B3 MgTe
functional: HSEsol
computed energy band gap: 2.99 eV
experiment: band gap 3.5 eV (quoted in the Experimental column of Table 1)

tetragonal CrWVO₆ (P4̄2₁m, No. 113), +2.4% (001) biaxial strain
functional: r²SCAN
computed energy band gap: 0.00 eV

hexagonal Pd₈Pb₃Si (P6̄m2, No. 187), at the lattice parameters of Pd₈Ge₃Si
functional: PBEsol
computed energy band gap: 0.00 eV

monoclinic Ge₃Si₃N₈ (C2, No. 5)
functional: PBE
computed energy band gap: 3.05 eV

orthorhombic BaCaTi₂O₆ (Amm2, No. 38), at the lattice parameters of BaSrTi₂O₆
functional: WC
computed energy band gap: 1.93 eV

monoclinic TaMo₃S₅Te₃ (Pm, No. 6), -1.2% (001) biaxial strain
functional: PBE+D3(BJ)
computed energy band gap: 0.00 eV

ZrSi2-type HfSi₂
functional: rev-vdW-DF2
computed energy band gap: 0.00 eV
experiment: band gap 0 eV (metallic, no gap)

orthorhombic TiVO₄ (Pmn2₁, No. 31)
functional: HSE03
computed energy band gap: 2.14 eV

Sr2SnMnO6 (P-3m1)
functional: PBE0
remark: not the ground state
computed energy band gap: 4.73 eV

cubic Ga₄SbAs₃ (P4̄3m, No. 215)
functional: HSE06
computed energy band gap: 0.68 eV
experiment: GaAs0.75Sb0.25 (alloy, F-43m): band gap 1.08 eV (film, 300 K, photoemission)

rhombohedral NaNbO₃ (R3m, No. 160)
functional: WC
computed energy band gap: 2.47 eV
experiment: NaNbO3 (Pbcm): optical gap 3.5 eV (at an unstated temperature, by electron energy-loss spectroscopy, on a polycrystal)

cubic AlSb (F4̄3m, No. 216), +3% (111) biaxial strain
functional: PBE
computed energy band gap: 0.61 eV
experiment: unstrained AlSb (F-43m): band gap 1.65 eV (300 K)

hexagonal TiMoS₂Te₂ (P6̄m2, No. 187)
functional: r²SCAN
computed energy band gap: 0.00 eV

orthorhombic BiOBr (Pnma, No. 62), +2.25% (001) biaxial strain
functional: r²SCAN+D4
computed energy band gap: 3.17 eV
experiment: unstrained BiOBr (P4/nmm): optical gap 2.84 eV (Tauc plot)

rhombohedral MgSiO₃ (R3c, No. 161), +1.2% (0001) biaxial strain
functional: WC
computed energy band gap: 4.82 eV
experiment: unstrained MgSiO3 (enstatite, Pbca): band gap 8.8 eV (300 K, normal-incidence specular reflectance)

trigonal TiSiC₂ (P3m1, No. 156), +2% (0001) biaxial strain
functional: r²SCAN
computed energy band gap: 1.50 eV

Au3CdPb (P3m1), -1.5% uniaxial strain along [11-20], other dimensions held
functional: PBEsol
computed energy band gap: 0.00 eV

orthorhombic TiSiO₄ (Cmmm, No. 65), +2% [001] uniaxial strain
functional: PBE0
computed energy band gap: 3.35 eV

rhombohedral InAsNi₂O₆ (R3, No. 146)
functional: HSEsol
computed energy band gap: 2.52 eV

cubic YHg (Fm3̄m, No. 225)
functional: PBEsol
computed energy band gap: 0.00 eV

trigonal LuAgZnP₂ (P3m1, No. 156), +2% [0001] uniaxial strain
functional: HSE06@PBE
computed energy band gap: 1.08 eV

tetragonal PbHfO₃ (P4mm, No. 99)
functional: PBE
computed energy band gap: 2.22 eV
experiment: PbHfO3 (perovskite, Pbam): band gap 3.4 eV (optical measurement)

wurtzite AlN (P63mc), -4.5% uniaxial strain along [11-20]
functional: revPBE+D3
computed energy band gap: 4.28 eV
experiment: unstrained AlN (wurtzite, P63mc): band gap 6.2 eV (300 K, direct)

trigonal Au₇Ag₃Sn₂Bi₃ (P3m1, No. 156), at a pressure of 1.5 GPa
functional: PBEsol
computed energy band gap: 0.00 eV